ZnIr$_3$Ta$_2$Sb$_3$ (Imm2) by HSE06 → volume per atom 19.5 Å3/atom
ScIn (P4/mmm) by LDA → volume per atom 20.7 Å3/atom
SnNaSe$_2$ (R$\bar{3}$m) by r2SCAN+rVV10 → volume per atom 24.6 Å3/atom
In$_3$Ca (Pm$\bar{3}$m) by r2SCAN → volume per atom 25.7 Å3/atom
B2 CdY by r2SCAN → volume per atom 26.1 Å3/atom [experiment: volume = 25.72 Å³/atom (diffraction)]
ThSi (Fm$\bar{3}$m) by r2SCAN → volume per atom 27.7 Å3/atom [experiment: ThSi (Pnma): volume = 24.08 Å³/atom (diffraction)]
AlNaCs$_2$As$_2$ (Ibam) by r2SCAN+rVV10 → volume per atom 30.4 Å3/atom
Pr$_6$O$_7$Se$_2$ (P31m) by r2SCAN → volume per atom 19.8 Å3/atom